[r²SCAN+rVV10] alpha-gallium(III) nitride (remark: without LO-TO splitting): ω_max(Γ) = 701 cm⁻¹ [lab value: highest zone-centre phonon 692 cm⁻¹ (300 K, inelastic x-ray scattering)]
[r²SCAN0] GdPdBi in F-43m: calculated Eg^dir = 1.24 eV [lab value: band gap 0.08 eV (polycrystal, Arrhenius slope of high-temperature resistivity)]
[LAK] zinc indium sulfide (Zn₃In₂S₆) in P3m1, No. 156: E_f = -0.9 eV atom⁻¹
[r²SCAN+rVV10] K₂Mo₃O₁₀ (potassium trimolybdate) in C2/c, No. 15: volume per atom = 16 A^3/atom [lab value: volume 16.02 Å³/atom (diffraction)]
[optB88-vdW] chalcopyrite cadmium tin arsenide: E_f = -0.1 eV atom⁻¹ [lab value: formation enthalpy -60.7 kJ/mol]
[PBE0] Cd₂SiO₄ (cadmium orthosilicate) in Fddd, No. 70: E_f = -1.9 eV atom⁻¹
[DFT-PBEsol] cubic spinel cadmium chromite, based on the r²SCAN + U crystal structure (remark: on the structure from r²SCAN+U): ion-clamped dielectric constant = 6.58 [lab value: electronic permittivity 4.6 (cubic spinel, single crystal, infrared reflectivity fit)]
[DFT-r2SCAN] cubic Laves phase ZrFe₂: lattice parameter along the a axis = 7.099 Å [lab value: a = 7.04 Å (MgCu2 type (C15))]
[DFT-r2SCAN] orthorhombic lanthanum indate: volume per atom = 14 A^3/atom [lab value: volume 13.97 Å³/atom (295 K, diffraction)]
[r²SCAN0] rutile manganese difluoride: modulus of elasticity in shear (isotropic) = 31.7 GPa, polycrystalline elastic modulus E = 86.0 GPa, ν (polycrystalline) = 0.357, elastic stiffness c11 = 113 GPa, elastic stiffness c12 = 92.0 GPa, elastic stiffness c13 = 80.6 GPa [lab value: shear modulus 30.84 GPa (rutile, 298 K, Hill average from single-crystal elastic constants, resonance), Poisson's ratio 0.343 (rutile, 298 K, Hill average from single-crystal elastic constants, resonance), C11 105 GPa (single crystal, 200 K, ultrasonic velocity), C12 79.7 GPa (295 K, average of earlier room-temperature measurements), C13 70.9 GPa (295 K, average of earlier room-temperature measurements)]
[rVV10] rock salt potassium chloride: modulus of elasticity in shear (isotropic) = 10.8 GPa, polycrystalline elastic modulus E = 27.8 GPa, ν (polycrystalline) = 0.282, elastic stiffness c11 = 52.5 GPa, elastic stiffness c12 = 5.7 GPa, elastic stiffness c13 = 5.7 GPa [lab value: shear modulus 10 GPa (cubic, 293 K, polycrystal average from single-crystal data), Young's modulus 24 GPa (298 K, forged single crystal), Poisson's ratio 0.277 (isotropic average of measured elastic constants), C11 40.69 GPa (NaCl type, single crystal, 298 K, adiabatic), C12 6.6 GPa (rocksalt)]
[r²SCAN+D3] ScCl₃ (scandium(III) chloride) in R-3, No. 148: E_f = -2.5 eV atom⁻¹ [lab value: formation enthalpy -922 kJ/mol (298 K)]